First-principles data

1. TaO2H [P4/mmm]: HSE06@PBE theoretical band gap 2.8 eV
2. rhombohedral ordered Ga₀.₅Al₁.₅O₃ [R3, #146]: PBE+D3(BJ) hole mass (harmonic mean over directions) 1.886 m_e
3. Ag6SiMoO8 [R3], +2.25% biaxial strain in the (10-10) plane, other dimensions held: DFT (PBE) hole mass (harmonic mean over directions) 3.863 m_e, energy relative to the unstrained cell 4.811 meV/atom, mean in-plane stress, positive in tension 2.367 GPa
4. NaCl-type chromium monocarbide: MACE-MPA-0 (machine-learned potential) (remark: without LO-TO splitting) highest zone-center phonon frequency 187 cm-1
5. hexagonal Co₆IrNi [P6̄m2, #187]: r2SCAN meta-GGA density of states within about 0.2 eV of the Fermi level 0.765 states/eV per atom, spin polarisation near the Fermi level -58.20 %, largest spin moment on one atom 1.881 μB
6. cubic AgAuCuSn [F4̄3m, #216]: PET-OMat-S (machine-learned potential) elastic constant C11 73.76 GPa, elastic constant C12 89.71 GPa, elastic constant C44 18.33 GPa
7. trigonal C₄Si₄SnTi [P3m1, #156]: DFT (PBE) density of states within about 0.2 eV of the Fermi level 0.343 states/eV per atom
8. In3GaSb4 [P-43m]: DFT (PBEsol) (remark: doubtful) shear modulus (Hill average) 19.06 GPa, Young's modulus (Hill average) 50.11 GPa, elastic constant C11 63.12 GPa, elastic constant C12 36.01 GPa, elastic constant C44 23.95 GPa, Poisson's ratio (Hill average) 0.315
9. CsCl-type GaIr [Pm3̄m, #221]: DFT (PBE) volume 14 Å³/atom; vs measured: volume 13.55 Å³/atom (diffraction)
10. trigonal magnesium antimonide [P3̄m1, #164], -2.25% biaxial strain in the (0001) plane, other dimensions held: r2SCAN meta-GGA mean distance to the nearest neighbour 2.833 Å, shortest distance from Sb to its first shell of neighbours 2.776 Å, longest distance from Sb to its first shell of neighbours 3.057 Å
11. MgCd2HgTe4 [Cm], +2.4% uniaxial strain along [001]: MACE-MPA-0 (machine-learned potential) volume 37 Å³/atom
12. orthorhombic GeO₆Si₂ [C222, #21], +1% uniaxial strain along [010]: CHGNet 0.3.0 (machine-learned potential) energy relative to the unstrained cell 0.374 meV/atom, uniaxial stress, positive in tension 0.771 GPa
13. tetragonal F₄KNaNi [I4mm, #107], +2% uniaxial strain along [110], other dimensions held: DFT (PBEsol) net magnetic moment 0.3 μB/atom
14. tetragonal ordered InSb₀.₅As₀.₅ [P4̄m2, #115], P-4m2 order with 22% unlike pairs: PET-OMAD-S+D3(BJ) (machine-learned potential) volume 30 Å³/atom
15. rhombohedral HgPbTe₂ [R3̄m, #166], at 1 GPa: r2SCAN meta-GGA density of states within about 0.2 eV of the Fermi level 0.315 states/eV per atom, mean Fermi velocity 6.409 10⁵ m/s
16. tetragonal In₂N₇Sc₅ [I4/mmm, #139], -1.5% biaxial strain in the (001) plane: r2SCAN meta-GGA theoretical band gap 0.5 eV
17. NiPS3 [C2/m], +1% uniaxial strain along [100]: PBE+D3(BJ) (remark: not the ground state) lattice constant a 5.820 Å, lattice constant b 9.946 Å, lattice constant c 6.452 Å, density 3.471 g/cm³, mean distance to the nearest neighbour 2.121 Å, shortest distance from S to its first shell of neighbours 2.047 Å; vs measured: NiPS3 (C2/m): a = 5.808, b = 10.095, c = 6.63 Å (powder X-ray diffraction, on the paper's own axes)
18. hexagonal NiSe [P63/mmc]: r²SCAN+rVV10 formation energy -0.3 eV/atom; vs measured: NiSe (phase not stated): formation enthalpy -14.1 kcal/mol (298 K)
19. monoclinic Al₂B₃N₂P₃ [Cm, #8]: MACE-MPA-0 (machine-learned potential) lowest optical phonon at the zone centre (negative if imaginary) 100.4 cm⁻¹
20. SnSi5Ge6 [C2], +3% uniaxial strain along [010]: DFT (PBEsol) (remark: doubtful: the gap is so narrow that the bands may be inverted) hole mass (harmonic mean over directions) 0.106 m_e
21. tetragonal Mn₂Si₂Th [I4/mmm, #139]: AM05 (remark: not the ground state) net magnetic moment 0.7 μB/atom
22. monoclinic ordered W₀.₅Mo₀.₅S₀.₂₅Se₁.₇₅ [Cm, #8]: PBE+D3(BJ) (remark: doubtful) mean electron effective mass 0.50 m_e
23. half-Heusler BiDyPt: DFT (PBEsol) (remark: not the ground state) net magnetic moment 1.6 μB/atom
24. BiSbSe2Te [R3m]: PBE+D3(BJ) elastic constant C44 31.32 GPa
25. hexagonal BaBe₂FeO₄ [P6̄2c, #190]: PBE+U volume 13 Å³/atom
26. orthorhombic ordered Nb₀.₅Ta₀.₅TiGe₂ [Pmmm, #47], at 16 GPa: r²SCAN+rVV10 theoretical band gap 0.0 eV
27. tetragonal ordered CsGeCl₁.₅I₁.₅ [P4̄m2, #115]: PET-OMAD-S (machine-learned potential) formation energy -1.1 eV/atom
28. orthorhombic ordered Ga₀.₈Al₀.₂As [Imm2, #44], -0.75% uniaxial strain along [100]: SevenNet-0 (machine-learned potential) volume 24 Å³/atom
29. cubic FeV [Pm3̄m, #221], -1% biaxial strain in the (001) plane: PET-OMat-S (machine-learned potential) energy relative to the unstrained cell 1.016 meV/atom, mean in-plane stress, positive in tension -1.484 GPa
30. orthorhombic hafnium orthosilicate [F222, #22]: DFT (PBE) volume 19 Å³/atom; vs measured: HfSiO4 (I41/amd): volume 10.73 Å³/atom (diffraction)
31. tetragonal LAO [I4/mcm, #140], +3% biaxial strain in the (001) plane: PET-MAD-S 1.6+D3(BJ) (machine-learned potential) volume 11 Å³/atom; vs measured: unstrained LaAlO3 (Pm-3m): volume 11.11 Å³/atom (diffraction)
32. monoclinic Al₂Ga₃InN₆ [Pm, #6], +2% uniaxial strain along [010], other dimensions held: r2SCAN meta-GGA (remark: doubtful) hole mass (harmonic mean over directions) 0.585 m_e